DD-r2SCANH predicts that Al2Ag2S3Te (No. 5) has a computed largest energy gap near the Fermi level of 3.096 eV and a computed energy of the lowest unoccupied state relative to the highest occupied state of 3.096 eV. r2SCAN predicts that the (11-20) surface of KMgSbCl6 (P312) (13.4 Å film) has an ionization potential of 7.0 eV. r2SCAN predicts that the (110) face of InRh5Sc4 (No. 123) (t_film = 9.1 Å) has a nearest-neighbor distance averaged over all atoms of 2.687 Å, a distance between the top and bottom atomic planes of the slab of 7.367 Å and a minimum distance between any two atoms of 2.622 Å. PBEsol gives the (001) face of GaAg6Au5 (No. 71) (t_film = 11.9 Å) a workfunction of 4.8 eV. r2SCAN predicts that Sb at the Se position (next to 4 Ca and 1 Sn) in SnCa2Se4 (No. 55) (1/16 substitution) has a lattice parameter a of 7.795 Å, a b-axis lattice constant of 11.59 Å, a c lattice constant of 4.215 Å, a ⟨dNN⟩ (dopant site, 5-fold coordination) of 2.979 Å and a volume change per atom of 3.491 %. PBEsol+DMFT gives Sb at the Co position in L10 PtCo (No. 123) (1/16 substitution) a highest long-lived on-site d-electron moment in the paramagnetic (PM) phase of 1.569 μ_B and a maximum instantaneous local moment of a d shell of 1.896 μ_B. Measurements on RhHf2 (Fd-3m) find a formation enthalpy of -201 kJ/mol, or -0.693 eV per atom (give or take 0.016). HSE06 predicts that Ti2Ni-type RhHf2 has a ΔEf of -0.7 eV per atom. HSE06 gives La at the Ti position (7-fold site) in Ti5Se4 (No. 87) (6.67% La-doped) a density of electronic states g(E) within roughly 0.4 eV on either side of the Fermi level of 0.482 states/eV per atom. SG4 gives the (100) surface of AgCuNiSn (Ama2) (8.7 Å film) a workfunction of 4.5 eV. GAM predicts that a neutral vacancy on the Ni sublattice (site 2 of 2) in Ni2ScAsO6 (No. 146) (40-atom host supercell) has a net spin magnetic moment per cell of 0.000 μ_B and a maximum site-projected spin moment of 1.421 μ_B. HSE06 predicts that the (101) face of Cu2SiSe4 (No. 121) (t_film = 4.7 Å) has a computed band-gap energy of 0.0 eV. PBEsol+DMFT gives Au substituting for Ni in FeNiZn2 (P4/mmm) (1 in 8) a highest long-lived on-site d-electron moment in the paramagnetic (PM) phase of 2.091 μ_B and a maximum instantaneous local moment of a d shell of 2.431 μ_B. HSE06 predicts that the (100) face of Cu5Pd2Rh (No. 139) (t_film = 5.7 Å) has a computed band-gap energy of 0.0 eV. r2SCAN gives a neutral native H interstitial in Engel's salt (KMgH9C2O10) (46-atom host supercell) a net spin magnetic moment per cell of 1 μ_B. PBEsol gives Fe2PtNi (I4/mmm) a lattice parameter a of 3.633 Å and a c lattice constant of 7.347 Å. r2SCAN gives Ag substituting for Cd (site 3 of 3) in Rb2Cd5As4 (Cmcm) (1 in 20) a lattice parameter a of 12.48 Å, a b-axis lattice constant of 7.612 Å, a c lattice constant of 12.56 Å, a ⟨dNN⟩ (dopant site, 4-fold coordination) of 2.744 Å and a volume change per atom of -0.670 %.